Al1 Ca1 Lu1 O4 in Pnma by an estimate of Ce³⁺'s light (r²SCAN+U ΔSCF and a learned potential's force constants) -> estimated Stokes shift of Ce³⁺ 0.47 eV, estimated width of each of Ce³⁺'s two emission bands at 300 K 287 meV
Al1 Li1 Mg2 N4 Sr2 in P1 by an estimate of Ce³⁺'s light (r²SCAN+U ΔSCF and a learned potential's force constants) -> estimated Stokes shift of Ce³⁺ 0.62 eV, estimated width of each of Ce³⁺'s two emission bands at 300 K 314 meV